{"compound": "Hg2OCl", "space_group": "No. 12", "method": "HSE06", "computed smallest direct gap [eV]": 2.86}
{"compound": "HgIn2S4 thiospinel", "measured": "smallest direct gap 1.75 eV (optical reflection), band gap 1.67 eV (10 K, optical transmission)", "method": "HSE06", "computed smallest direct gap [eV]": 1.70, "computed SOC-corrected band gap [eV]": 1.42}
{"compound": "Na4CdSb2", "space_group": "No. 166", "method": "HSE06", "computed smallest direct gap [eV]": 1.40}
{"compound": "SnP2S6", "space_group": "No. 146", "method": "HSE06", "computed smallest direct gap [eV]": 2.52, "crystallographic density D_x [g/cm^3]": 2.65, "ΔE vs. competing phases [meV/atom]": -27}
{"compound": "K5Ti3O6F5", "space_group": "P21", "method": "HSE06", "computed smallest direct gap [eV]": 2.80}
{"compound": "Ba2SrNbO5(OH)", "space_group": "No. 4", "method": "HSE06", "computed smallest direct gap [eV]": 5.04}
{"compound": "HI", "space_group": "Cmc21", "method": "HSE06", "computed smallest direct gap [eV]": 5.02}
{"compound": "KBiCo2O6", "space_group": "No. 149", "method": "HSE06", "computed smallest direct gap [eV]": 3.65}